G0W0@r2SCAN run on CsCuS6 (space group P-1), cell and ions relaxed in r2SCAN+rVV10 finished: theoretical smallest direct gap = 2.36 eV; vs lab value: band gap 2.2 eV
HSE06 run on K2Ce2HfS6 (space group C2/m) finished: theoretical smallest direct gap = 2.81 eV
G0W0@r2SCAN run on iodargyrite (AgI), cell and ions relaxed in r2SCAN+rVV10 finished: theoretical smallest direct gap = 3.14 eV; vs lab value: band gap 2.8 eV
G0W0@PBE run on CuP2 (space group P2_1/c), r²SCAN-relaxed geometry finished: theoretical smallest direct gap = 1.39 eV
G0W0@r2SCAN run on Ag2GeS3 (space group Cmc2_1), r²SCAN-relaxed geometry finished: theoretical smallest direct gap = 1.99 eV; vs lab value: smallest direct gap 2.13 eV (powder, UV-vis diffuse reflectance)
r2SCAN run on Sr5Si2P (space group I4/mcm) finished: theoretical smallest direct gap = 0.51 eV
G0W0@r2SCAN, plus r2SCAN's shift by spin-orbit coupling run on wurtzstannite Cu2CdGeS4, r²SCAN-relaxed geometry finished: theoretical smallest direct gap = 1.63 eV; vs lab value: band gap 2.05 eV (orthorhombic wurtzite-like, quoted from earlier experiment)
GW (G0W0@HSE06) run on stannite-type Cu2ZnGeSe4 finished: theoretical smallest direct gap = 1.12 eV; vs lab value: Cu2ZnGeSe4 (I-4): band gap 1.38 eV (powder, diffuse reflectance)
GW (G0W0@r2SCAN) run on Y3CuGeS7 (space group P6_3) finished: theoretical smallest direct gap = 3.14 eV, theoretical energy gap including spin-orbit interaction = 3.13 eV, theoretical direct band gap with SOC = 3.13 eV; vs lab value: band gap 2.12 eV (hexagonal, approximate value), band gap 2.12 eV (hexagonal, approximate)
r2SCAN+rVV10 run on CeTbSe2S (space group Cmcm) (remark: 4f levels left out) finished: theoretical smallest direct gap = 0.15 eV
HSE06 run on RbUS2 (space group R-3m) finished: theoretical smallest direct gap = 0.41 eV
HSE06 run on rhombohedral CuFeO2 finished: theoretical smallest direct gap = 1.85 eV
G0W0@r2SCAN run on Sr4V2O4(Se2O5)(SeO3)4 (space group Fdd2), on the r2SCAN structure finished: theoretical smallest direct gap = 5.09 eV; vs lab value: band gap 2.66 eV (powder, UV-vis diffuse reflectance)
GW (G0W0@r2SCAN) run on SrAg6F8 (space group R-3) finished: theoretical smallest direct gap = 3.36 eV, theoretical energy gap including spin-orbit interaction = 3.18 eV, theoretical direct band gap with SOC = 3.28 eV
HSE06 run on Li2CeCoH8 (space group P-3m1) finished: theoretical smallest direct gap = 2.81 eV
G0W0@PBE run on pyrochlore Y2Ti2O7 (space group Fd-3m), on the r2SCAN structure finished: theoretical smallest direct gap = 4.63 eV
G0W0@PBE run on LaVO4 (space group P2_1/c), r²SCAN-relaxed geometry finished: theoretical smallest direct gap = 5.57 eV
GW (G0W0@r2SCAN) run on LaBO3 (space group Pnma) finished: theoretical smallest direct gap = 7.56 eV, theoretical energy gap including spin-orbit interaction = 7.52 eV, theoretical direct band gap with SOC = 7.56 eV
GW (G0W0@r2SCAN) run on PtGeSe (space group Pca2_1) finished: theoretical smallest direct gap = 1.39 eV, theoretical energy gap including spin-orbit interaction = 0.79 eV, theoretical direct band gap with SOC = 1.32 eV
r2SCAN run on Sr5NbN4F2 (space group Amm2) finished: theoretical smallest direct gap = 1.02 eV
GW (G0W0@r2SCAN) run on Cu2O (space group Cmcm) finished: theoretical smallest direct gap = 2.00 eV, quasiparticle weight at the valence band maximum = 0.68, quasiparticle renormalization factor Z at the CBM = 0.70, theoretical energy gap including spin-orbit interaction = 1.66 eV, theoretical direct band gap with SOC = 2.00 eV; vs lab value: Cu2O (cuprite, Pn-3m): band gap 2.17 eV; Cu2O (phase not stated): band gap 2.17 eV (single crystal, 4 to 77 K, series limit from empirical fit to n = 2 to 7 lines, at a temperature between 4 and 77 K, exciton absorption series limit)
GW (G0W0@r2SCAN) run on NaLa(CO3)2 (space group Pmc2_1) finished: theoretical smallest direct gap = 8.10 eV, theoretical energy gap including spin-orbit interaction = 7.97 eV, theoretical direct band gap with SOC = 8.09 eV
MS2 run on chalcopyrite CdSnP2 (space group I-42d) finished: theoretical smallest direct gap = 0.81 eV; vs lab value: band gap 1.17 eV
GW (G0W0@r2SCAN) run on CaRhF6 (space group R-3) finished: theoretical smallest direct gap = 2.46 eV, magnitude of the conduction-band-edge exchange splitting = 2.55 eV, quasiparticle weight at the valence band maximum = 0.59, quasiparticle renormalization factor Z at the CBM = 0.57
HSE06 run on Cr(O2)F2 (space group C2/m) finished: theoretical smallest direct gap = 2.75 eV
evGW0 run on rock-salt AgBr (space group Fm-3m), r²SCAN-relaxed geometry finished: theoretical smallest direct gap = 4.32 eV; vs lab value: AgBr (phase not stated): smallest direct gap 4.44 eV (4.2 K, exciton peak plus binding energy, optical absorption)
HSE06 run on CaNiN (space group P4_2/mmc) finished: theoretical smallest direct gap = 0.69 eV
GW (G0W0@r2SCAN) run on RuSe2 (space group Pa-3) finished: theoretical smallest direct gap = 1.00 eV, theoretical energy gap including spin-orbit interaction = 0.73 eV, theoretical direct band gap with SOC = 0.93 eV; vs lab value: band gap 0.9 eV
MS2 run on HgIn2Te4 (space group I-42m) finished: theoretical smallest direct gap = 0.72 eV; vs lab value: band gap 0.9 eV (defect stannite, single crystal, 300 K, direct, E perpendicular to c, electroreflectance)
G0W0@HSE06 run on Cs2AgInCl6 double perovskite (space group Fm-3m), on the r2SCAN+rVV10 structure finished: theoretical smallest direct gap = 3.71 eV
G0W0@HSE06 run on 2-MnP4 (space group P-1), on the r2SCAN structure finished: theoretical smallest direct gap = 1.24 eV; vs lab value: MnP4 (monoclinic 8-layer (8L), C2/c): band gap 0.28 eV (single crystal, thermal gap, twice the resistivity activation energy, resistivity vs temperature)
r2SCAN+rVV10 run on FeMo2O8(O2) (space group P-1) finished: theoretical smallest direct gap = 1.08 eV